Computed values

formula & symmetry & system & functional & remark & result & measured \\
\hline
α-PbO2-type germanium dioxide & - & - & HSE06 & - & computed widest band gap in the vicinity of the Fermi level 4.024 eV; computed energy gap between occupied and unoccupied states 4.024 eV & GeO2 (rutile, P42/mnm): band gap = 4.68 eV (10 K, optical absorption) \\
BaCa$_{2}$ZnSe$_{4}$ & Cmcm & neutral Ca-on-Zn antisite defect, calculated in a cell of 32 atoms & EV93 & - & computed widest band gap in the vicinity of the Fermi level 2.296 eV; computed energy gap between occupied and unoccupied states 2.296 eV & - \\
cubic perovskite barium zirconate & - & Br-on-O substitution, site fraction 1/24 & DSH & - & computed widest band gap in the vicinity of the Fermi level 4.428 eV; largest on-site spin moment 0.150 μB & undoped BaZrO3 (perovskite, Pm-3m): band gap = 5.0 eV (powder, optical spectroscopy) \\
MoZnInF$_{6}$ & P312 & neutral F monovacancy, calculated in a cell of 27 atoms & DD-RSH-CAM & doubtful & computed widest band gap in the vicinity of the Fermi level 3.238 eV & - \\
Ba$_{2}$ThCu$_{2}$Se$_{5}$ & C2/m & - & HSE06 & - & computed widest band gap in the vicinity of the Fermi level 1.456 eV; computed energy gap between occupied and unoccupied states 1.456 eV & - \\
B$_{2}$PSb & R3m & Ge-on-Sb substitution, site fraction 1/7 & HSE06 & - & computed widest band gap in the vicinity of the Fermi level 0.674 eV; computed energy gap between occupied and unoccupied states 0.000 eV & - \\
TlAt & Fm-3m & neutral At vacancy, 32-atom cell & TM & doubtful & computed widest band gap in the vicinity of the Fermi level 1.241 eV & - \\
RbHSeO$_{4}$ (rubidium hydrogen selenate) & P1 & neutral O monovacancy (site 3 of 12), calculated in a cell of 42 atoms & LDA & - & computed widest band gap in the vicinity of the Fermi level 2.863 eV; computed energy gap between occupied and unoccupied states 2.863 eV & - \\